DFT results

## B6P5As (Cm)
r²SCAN results
m_h* (harmonic average over directions): 0.264 m_e

## LiFeP (No. 129), +4.5% uniaxial strain along [110]
GGA-PBEsol results
cell parameter a: 3.742 Å
density ρ: 3.853 g/cc
mean distance to the closest neighbouring atom: 2.342 Å
shortest center-to-vertex distance in the Fe coordination polyhedron: 2.208 Å
largest Fe–ligand distance in the first coordination shell: 2.208 Å
average Poisson strain: -0.803 %
experiment: unstrained LiFeP (tetragonal 111-type, P4/nmm): a = 3.698 Å (300 K, powder XRD)

## ordered Mg0.25Zn0.75O (No. 25), -3% biaxial strain in the (001) plane
LAK results
calculated direct band gap: 1.903 eV
experiment: Mg0.25Zn0.75O (alloy, wurtzite, P63mc): band gap 3.8 eV (film, 300 K, optical absorption)

## PtAu (No. 123), +0.5% biaxial strain in the (110) plane
GGA-PBE results
atomic volume: 16.8 Å3/atom